First-principles data

DFT-HSE06 gives SrAcGaO4 (I4mm) a computed band gap of 4.9 eV.
HISS predicts that W2SeS2Te (P1) has a computed band gap of 1.4 eV.
PBEsol0 predicts that tetragonal strontium titanate (I4/mcm) (under uniaxial strain of +2% in the [100] direction) has a computed band gap of 4.0 eV. When unstrained SrTiO3 (perovskite, I4/mcm) is measured, the band gap is 3.22 eV (single crystal, 8 K, photoluminescence).
DFT-r2SCAN gives Ba2LuAsO6 (Fm-3m) a computed band gap of 3.9 eV.
DFT-r2SCAN gives PtAu5 (C2/m) (P = 8 GPa) a computed band gap of 0.0 eV.
DFT-HSE06 predicts that La2Y2PSbBi2 (P2/m) (biaxially strained by +1.2% in the (100) plane) has a computed band gap of 0.0 eV.
DFT-r2SCAN predicts that LuTaP2 (P63/mmc) has a computed band gap of 0.0 eV.
DFT-HSE06 predicts that LaZr2Ga2 (I4/mmm) has a computed band gap of 0.0 eV.
DD-PBE0 predicts that N (P63/mmc) (at 1 GPa) has a computed band gap of 13.7 eV. Experiment gives N2 (Pa-3) an optical gap of 8.5 eV (film, 6 K, VUV absorption).
DFT-HSE06 predicts that LaPtNiAl (R3m) has a computed band gap of 0.0 eV.
DFT-HSE06 predicts that Y4MgZn (P4/mmm) has a computed band gap of 0.0 eV.
DD-PBE0 predicts that orthorhombic lanthanum gallate ([100]–[010] shear strain: +2.4%) has a computed band gap of 5.9 eV. Experiment gives unstrained LaGaO3 (orthorhombic perovskite, Pnma) a band gap of 4.4 eV.
r2SCAN+D3(BJ) gives GeO2 (germanium dioxide) (I41/amd) a computed band gap of 3.1 eV. Experiment gives GeO2 (amorphous) an optical gap of 5.63 eV.
GW (G₀W₀@r2SCAN) predicts that BaSr2O3 (Cmcm) has a computed band gap of 4.2 eV.
vdW-DF-cx gives Cr3B4 (Immm) a computed band gap of 0.0 eV. Experimentally, it has a band gap of 0 eV (metallic, no gap).
DFT-HSE06 predicts that SnGe3C2 (P3m1) (P = 2.5 GPa) has a computed band gap of 0.0 eV.
DFT (LDA) predicts that BAs (boron arsenide) (R-3m) (at the lattice parameters of BP) has a computed band gap of 0.3 eV. When unstrained BAs (cubic (zinc blende), F-43m) is measured, the band gap is 1.82 eV (single crystal, 300 K, UV-visible absorption).
DFT-HSE06 gives Cd4SeS2Te (Pm) a computed band gap of 1.3 eV.
DFT-PBEsol predicts that Li2Pb2S3 (C2/m) has a computed band gap of 0.6 eV.
DFT (LDA) predicts that InGaSe2 (Cm) has a computed band gap of 0.6 eV.
DFT-HSE06 gives NiGe2 (nickel digermanide) (Fm-3m) a computed band gap of 0.0 eV.
DFT-HSE06 predicts that Rb4Na2PAs (P-6m2) has a computed band gap of 0.7 eV.
DFT-HSE06 gives MgCu2SnSe4 (P-42m) (remark: doubtful) a computed band gap of 0.5 eV.
r2SCANh gives FrNa2AsS4 (I-42m) a computed band gap of 3.2 eV.
r2SCAN-L predicts that Co2Zn2Ge (P-3m1) has a computed band gap of 0.0 eV.
DFT-HSE06 predicts that zinc-blende beryllium sulfide has a computed band gap of 4.1 eV. As measured, BeS (F-43m) has a band gap of 5.5 eV.
r2SCAN0 gives CsBe4P3 (P4/mmm) a computed band gap of 2.3 eV.
RS-DDH+SOC gives In3AlP2As2 (P3m1) (under uniaxial strain of -3% in the [1-100] direction) a computed band gap of 0.9 eV.
DD-RSH-CAM gives HfS3 (hafnium trisulfide) (P21/m) a computed band gap of 2.2 eV. Measurements on it find an optical gap of 2.8 eV (ZrSe3 type, optical absorption).
GW (G₀W₀@HSE06) predicts that CdS (P42/mnm) (-3.6% uniaxial strain along [110], other dimensions held) has a computed band gap of 2.6 eV. When unstrained CdS (wurtzite, zincblende) is measured, the band gap is 2.42 eV (300 K, direct).
DFT-r2SCAN gives LaYGaGe (C2) a computed band gap of 0.0 eV.
sX-LDA gives In3N2As (P63mc) a computed band gap of 0.0 eV.